Calculations on Al4Ni3Pt (R3) (uniaxially strained by +0.5% along [0001]) with DFT-PBEsol yield a cell volume per atom of 12.7 Å3/atom.

With DFT-PBEsol, we obtain for Ta7NbC2N2 (Pm) a calculated VBM–CBM gap of 0.00 eV.

Calculations on a nanosheet of GeSb2SeTe3 (in-plane strain: +3%, biaxial) with DFT-PBEsol yield a strain energy per atom of 12.77 meV atom⁻¹ and a mean normal membrane stress (tension positive) of 2.994 N/m.

Calculations on Al2NP (P-4m2) with DFT-PBEsol yield a calculated direct gap E_g,dir of 1.731 eV.

Calculations on cubic double perovskite MnMoO6Sr2 with LDA+U yield a highest spin moment of any atom of 4.493 μB. Measurements on MnMoO6Sr2 (P21/c) find an ordered moment of 4.17 μB (for Mn, 1.8 K, neutron powder diffraction).

Calculations on CSi9 (Cm) (uniaxially strained by -1.2% along [001]) with GFN1-xTB (tight binding) yield a cell volume per atom of 19.2 Å3/atom.

Calculations on Al4CuRu (P4/mmm) ((001) biaxial strain, ε = -1%) with DFT-r2SCAN yield a cell parameter a of 4.231 Å, a c of 5.429 Å, a ρ of 4.657 g cm⁻³, a mean nearest-neighbor separation of 2.506 Å, a shortest Al–neighbor distance in the first coordination shell of 2.503 Å and a longest Al–neighbour distance in the first coordination sphere of 2.992 Å.

With PET-OMat-S+D3(BJ) (machine-learned potential), we obtain for InN2Sc (R-3m) an E_form of -0.97 eV/atom.